[HSE06 hybrid DFT] Li2AlIrO4 (P2/m, no. 10), ε_biax = -1% in the (100) plane: calculated minimum direct band gap = 3.699 eV
[HSE06 hybrid DFT] In4Ga2P3As3 (Pmm2): calculated minimum direct band gap = 0.937 eV, harmonic average of the effective mass of holes over crystal directions = 0.151 m₀
[HSE06 hybrid DFT] SrSiO3 (Pm-3m): calculated minimum direct band gap = 5.332 eV
[HSE06 hybrid DFT] Na2Li2CaP2 (R-3m, no. 166), at the lattice parameters of Na2Li2SrP2: calculated minimum direct band gap = 1.727 eV
[HSE06 hybrid DFT] CsZnAs (C2/m, no. 12), at p = 2 GPa: calculated minimum direct band gap = 1.872 eV
[B3LYP] Al2CO (R-3m, no. 166): calculated minimum direct band gap = 2.280 eV
[DFT-LDA] SO3 (P21/c, no. 14), (001)-plane biaxial strain: +2.25%, cell clamped out of plane: calculated minimum direct band gap = 5.661 eV
[DFT (PBEsol)] GaAl2N3 (I4/mmm, no. 139), at p = 5 GPa: calculated minimum direct band gap = 3.619 eV [expt.: GaAl2N3 (alloy, P63mc): band gap 4.87 eV (film, optical transmittance and reflectance)]
[HSE12s] MgBeGe2As4 (I-4), on the lattice of MgBeSn2As4: calculated minimum direct band gap = 0.991 eV
[r2SCAN0] Mg3Zn5S5Se3 (P3m1, no. 156): calculated minimum direct band gap = 3.690 eV
[WC] Ba3Sr4O7 (Immm, no. 71), under uniaxial strain of -3.6% in the [001] direction: calculated minimum direct band gap = 2.349 eV
[SCAN] TiSn2S3Se3 (P3m1, no. 156): calculated minimum direct band gap = 0.555 eV
[HSE06 hybrid DFT] ordered Sn0.25Si0.75 (Cm, no. 8), ε_biax = +1.5% in the (001) plane: calculated minimum direct band gap = 1.087 eV, ΔE vs. the undeformed cell = 5.197 meV per atom, average in-plane stress (σxx + σyy)/2 (tensile > 0) = 2.341 GPa
[r2SCAN+D3(BJ)] Ag2CuPS4 (I-4, no. 82): calculated minimum direct band gap = 1.681 eV
[TASK] Ba4Zn2SbAsBi2 (Cm, no. 8), at the lattice parameters of Sr4Zn2SbAsBi2: calculated minimum direct band gap = 0.976 eV
[HSE06 hybrid DFT] half-Heusler ZrRhBi, (001)-plane biaxial strain: +2%, cell clamped out of plane: calculated minimum direct band gap = 1.337 eV
[r2SCANh] Li2MgCdBiSb (Pmm2, no. 25), shear strain of +3.6% between the [001] and [100] directions: calculated minimum direct band gap = 1.157 eV
[HSE06 hybrid DFT] SrZn2O3 (Immm), -1.5% biaxial strain in the (001) plane: calculated minimum direct band gap = 3.694 eV
[GW (G0W0@HSE06)] CaCu2GeS4 (I222, no. 23): calculated minimum direct band gap = 2.596 eV
[r2SCAN0] chalcopyrite CuInS2 (I-42d, no. 122): calculated minimum direct band gap = 2.084 eV [expt.: band gap 1.5 eV (chalcopyrite)]
[DSH] ilmenite-type ZnTiO3 (R-3, no. 148): calculated minimum direct band gap = 5.718 eV [expt.: band gap 3.1 eV]
[GW (G0W0@PBEsol)] YAuS2 (C2/m, no. 12), at the lattice parameters of YAuSe2: calculated minimum direct band gap = 3.730 eV
[DD-r2SCANH] Li2Mg2SbP (P4mm): calculated minimum direct band gap = 1.776 eV
[DFT (PBEsol)] KAu (Fm-3m): calculated minimum direct band gap = 2.167 eV
[DFT (PBEsol)] MgSeO4 (I-4, no. 82), ε_biax = +1.5% in the (001) plane: calculated minimum direct band gap = 4.185 eV
[HSE12s] ordered In0.75Al0.25As (R3m, no. 160), under uniaxial strain of +1.6% in the [11-20] direction: calculated minimum direct band gap = 0.806 eV, ΔE vs. the undeformed cell = 1.901 meV per atom, uniaxial tensile stress (negative in compression) = 1.407 GPa
[B3LYP] In2Al2P3As (P-4m2, no. 115): calculated minimum direct band gap = 2.401 eV
[HSEsol] Ca2V2O7 (P-1, no. 2), ε_biax = +1% in the (001) plane: calculated minimum direct band gap = 4.512 eV [expt.: unstrained Ca2V2O7 (P-1): band gap 2.67 eV (powder, UV-visible absorption edge)]
[QSGW] HgTl2PbCl4 (C2/m, no. 12), ε_biax = -2% in the (100) plane: calculated minimum direct band gap = 4.320 eV
[optB88-vdW] inverse spinel Cd2SnO4 (Imma, no. 74): calculated minimum direct band gap = 0.370 eV
[r2SCAN meta-GGA] ordered KTe0.5Se1.5 (Cc, no. 9), at the lattice parameters of K2TeS3: calculated minimum direct band gap = 2.343 eV
[r2SCAN meta-GGA] KLiSnS2 (C2/m, no. 12), at p = 3 GPa: calculated minimum direct band gap = 2.182 eV